Ba₃PtSe₂ (Immm, no. 71) by r2SCAN+rVV10 => average Ba Bader charge 1.39 e, average Pt Bader charge -1.35 e, average Se Bader charge -1.42 e
Hg3ZnS4 (P-43m) by GW (G0W0 from r2SCAN) => computed bandgap 0.93 eV
CuZn₁₅ (P6̄m2, no. 187) by r²SCAN => average Bader volume of Cu 13.5 Å3, average Bader volume of Zn 13.8 Å3
Ag₂AuSr₆ (P2₁/c, no. 14) by r²SCAN => average Sr Bader charge 1.03 e, average Ag Bader charge -2.08 e, average Au Bader charge -2.04 e
PSrV (P4/nmm, no. 129) by r2SCAN+rVV10 => net spin moment 0.00 μB/atom
BrGaO₃Sr₂ (P4/nmm, no. 129) by r2SCAN+rVV10 shifted to the HSE06 gap => photon energy at which the direct absorption coefficient reaches 1 μm⁻¹ 4.50 eV, computed offset of the absorption onset above the band gap 0.41 eV, photon energy at which the direct absorption coefficient reaches 10 μm⁻¹ 5.16 eV, direct-transition absorption coefficient α(589 nm) 0.00 per μm, ideal solar cell efficiency for a 0.5 μm thick absorber with direct absorption only 0.0 %
C₆H₆N₄O₃Pb (P2₁/c, no. 14) by r2SCAN+rVV10 shifted to the HSE06 gap => n∞ 1.94, optical permittivity ε_opt 3.77, refractive index at a wavelength of 589 nm 2.01, long-wavelength Δn 0.260, birefringence at 589 nm 0.295, Abbe's number 19
Ba2AgAuAs2 (P-6m2) by r2SCAN+rVV10 => R at λ = 450 nm 41 %, R at λ = 550 nm 47 %, R at λ = 633 nm 42 %, R at λ = 650 nm 41 %
BrGaSe (Pmn2₁, no. 31) by r2SCAN + spin-orbit coupling => SOC-induced valence-band spin splitting 11 meV, valence-band spin-splitting strength αv 0.33 eV Å, SOC-induced conduction-band spin splitting 0.00 meV, conduction-band spin-splitting constant α 0.17 eV Å
GeK₂O₁₂Te₃ (R3̄m, no. 166) by r2SCAN shifted to the HSE06 gap => index of refraction at 589 nm for light polarized perpendicular to the c-axis 1.84, nc(589 nm) 1.89
Ti2FeGa (P4/mmm) by r²SCAN => normalized volume derivative of the magnetic moment, (V/M)(dM/dV) 2.24, bulk modulus (K) 130 GPa
F₆Mn₂Sr (C2/m, no. 12) by r2SCAN+U => shear modulus 18.0 GPa, elastic modulus (E) 48.3 GPa, Poisson ratio 0.34, D_calc 3.63 g/cc, bulk modulus (K) 51.1 GPa, universal elastic anisotropy (AU) 4.2
ThPdIn (P-62m) by r²SCAN => bare conduction-electron plasma energy Ep 2.85 eV, minimum unscreened ħω_p over polarizations 2.38 eV, lowest bulk plasmon energy 13.30 eV, plasmonic figure of merit −ε′/ε″ at 633 nm 0.02, opaque-surface solar absorptance α_sol 42 %, luminous transmittance T_lum for a 10 nm thin film 21 %
Hf₂NbRu₃ (P4/mmm, no. 123) by r²SCAN => absolute value of eQV_zz/h at the niobium nucleus 4.51 MHz, highest nuclear quadrupole resonance frequency of niobium 0.752 MHz
monazite-type O₄PSm by r²SCAN => bulk modulus B0 132 GPa; vs expt.: bulk modulus 127 GPa (polycrystal)
YCoRh2C (P4/mmm) by r²SCAN => atomic volume 13.6 Å^3/atom